{"compound": "ZnMg3Se2Te2", "space_group": "Amm2, No. 38", "method": "r2SCAN+rVV10", "V/N [Å³/atom]": 28}
{"compound": "YWN3", "space_group": "R3c", "system": "at 2.5 GPa", "method": "TM", "V/N [Å³/atom]": 12}
{"compound": "Zr4Si7Ge", "space_group": "Cm, No. 8", "method": "PET-MAD-S 1.6 (machine-learned potential)", "V/N [Å³/atom]": 17}
{"compound": "Zn3CdMg2Se6", "space_group": "P3m1, No. 156", "method": "GGA-PBEsol", "V/N [Å³/atom]": 25}
{"compound": "Sn2ZrS5Se", "space_group": "P3m1, No. 156", "method": "r2SCAN+D3(BJ)", "V/N [Å³/atom]": 23}
{"compound": "SiSe2", "space_group": "I-42d, No. 122", "method": "WC", "V/N [Å³/atom]": 25, "lab value": "SiSe2 (Ibam): volume 28.25 Å³/atom (diffraction)"}
{"compound": "Fr2CuAgO4", "space_group": "Amm2", "system": "+2% uniaxial strain along [100]", "method": "r²SCAN", "V/N [Å³/atom]": 25}
{"compound": "CN6O", "space_group": "Pnma, No. 62", "system": "at 8 GPa", "method": "HSE06+D3(BJ)", "V/N [Å³/atom]": 10, "lab value": "CN6O (Pnma) at ambient pressure: volume 13.58 Å³/atom (150 K, diffraction)"}
{"compound": "Al2Ca2Se5", "space_group": "P-3m1, No. 164", "method": "rVV10", "V/N [Å³/atom]": 27}
{"compound": "Rh2IrSb", "space_group": "I4/mmm", "method": "r²SCAN", "V/N [Å³/atom]": 15}
{"compound": "AlSiCN", "space_group": "P3m1", "system": "-3% biaxial strain in the (11-20) plane", "method": "PBEsol+D3(BJ)", "V/N [Å³/atom]": 10}
{"compound": "MoCrSi4C6", "space_group": "P3m1, No. 156", "method": "GGA-PBEsol", "V/N [Å³/atom]": 11}
{"compound": "In2IrSr", "space_group": "Cmcm, No. 63", "method": "DFT-LDA", "V/N [Å³/atom]": 23}
{"compound": "GaZnTi2", "space_group": "I4/mmm, No. 139", "method": "mBEEF", "V/N [Å³/atom]": 15}
{"compound": "AuAgPt2Zr8", "space_group": "I4/mmm, No. 139", "system": "-1.6% (100) biaxial strain", "method": "GGA-PBEsol", "V/N [Å³/atom]": 20}
{"compound": "Zn4S3Te", "space_group": "Amm2, No. 38", "method": "optB86b-vdW", "V/N [Å³/atom]": 22}